F1 Li1 by DFT-LDA => lattice constant a 3.909 Å [experimental value: a = 4.01 Å]
F6 Rb2 Zr1 (No. 164) by GGA-PBE => lattice constant a 6.260 Å, lattice constant c 4.953 Å [experimental value: a = 6.16, c = 4.82 Å (diffraction)]
rock-salt LiI by HSE06+D3 => lattice constant a 5.813 Å [experimental value: a = 6 Å (rock salt, X-ray diffraction)]
NbS2Cl2 (C2/m) by BEEF-vdW => lattice constant a 6.413 Å, lattice constant b 11.219 Å, lattice constant c 7.144 Å, cell angle β 111.76 degrees [experimental value: a = 6.278, b = 11.091, c = 6.693 Å (crystal structure determination, on the paper's own axes)]
Cs2 Se8 Sn3 Zn1 (No. 19) by r²SCAN+D4 => lattice constant a 7.867 Å, lattice constant b 12.753 Å, lattice constant c 18.501 Å [experimental value: a = 7.815, b = 12.653, c = 18.375 Å (293 K, diffraction, on the paper's own axes)]
Os1 Se2 (No. 205) by DFT-LDA => lattice constant a 5.904 Å [experimental value: a = 5.94 Å (C2 (pyrite type), diffraction)]
pyrite-type SiAs2 by GGA-PBE => lattice constant a 6.106 Å [experimental value: a = 6.023 Å (diffraction)]
B1 K1 O2 (No. 167) by MS2 => lattice constant a 12.736 Å, lattice constant c 7.316 Å [experimental value: a = 12.79, c = 7.33 Å]
ceria (CeO2) by r²SCAN+rVV10 => lattice constant a 5.422 Å [experimental value: a = 5.413 Å (fluorite, powder, XRD)]
LuPd3 (Pm-3m) by BEEF-vdW => lattice constant a 4.123 Å [experimental value: a = 4.029 Å (diffraction)]
Bi1 O8 Se2 V1 (No. 14) by GGA-PBE (remark: it relaxed far from the starting structure) => lattice constant a 7.107 Å, lattice constant b 7.225 Å, lattice constant c 28.353 Å, cell angle β 88.59 degrees
Pd3Si (Pnma) by PBE0 => lattice constant a 5.849 Å, lattice constant b 7.558 Å, lattice constant c 5.233 Å [experimental value: a = 5.735, b = 7.555, c = 5.26 Å (diffraction, on the paper's own axes)]
Y3Al5O12 garnet by vdW-DF-cx => lattice constant a 12.014 Å [experimental value: a = 12.01 Å]
trirutile ZnTa2O6 by r²SCAN+D3 => lattice constant a 4.726 Å, lattice constant c 9.174 Å
Na2WO4 (Fd-3m) by HSE06+D3 => lattice constant a 9.008 Å [experimental value: a = 9.13 Å (298 K, time-of-flight neutron powder diffraction)]
Al1 O3 Y1 (No. 62) by MS2 => lattice constant a 5.314 Å, lattice constant b 7.373 Å, lattice constant c 5.174 Å [experimental value: a = 5.329, b = 7.37, c = 5.178 Å (single crystal, single-crystal X-ray diffraction, on the paper's own axes)]
trigonal Te by SCAN => lattice constant a 4.434 Å, lattice constant c 5.932 Å [experimental value: a = 4.457, c = 5.927 Å (hexagonal)]
antifluorite Li2Se by revPBE+D3 => lattice constant a 5.781 Å [experimental value: a = 6.005 Å (antifluorite)]
lacunar spinel GaV4Se8 (No. 216) by vdW-DF3-opt2 => lattice constant a 10.138 Å [experimental value: a = 10.141 Å (cubic lacunar spinel, powder, 300 K, x-ray diffraction)]
B20 RuGe (No. 198) by HSE => lattice constant a 4.827 Å [experimental value: a = 4.846 Å (FeSi type, x-ray diffraction)]
orthorhombic SnS (No. 62) by r²SCANh => lattice constant a 11.385 Å, lattice constant b 3.954 Å, lattice constant c 4.536 Å [experimental value: a = 4.329 Å (orthorhombic, a, setting, XRD, on the paper's own axes)]
Ca3Al2Si3O12 garnet by PBE+D3 => lattice constant a 11.872 Å [experimental value: a = 11.847 Å (293 K, diffraction)]
monoclinic KClO3 (No. 11) by r²SCAN => lattice constant a 4.657 Å, lattice constant b 5.570 Å, lattice constant c 6.904 Å, cell angle β 107.95 degrees [experimental value: a = 4.657, b = 5.591, c = 7.099 Å (single crystal, single-crystal X-ray diffraction, on the paper's own axes)]
CsCl-type TlBr (Pm-3m) by optB86b-vdW => lattice constant a 3.963 Å [experimental value: a = 3.97 Å (cubic)]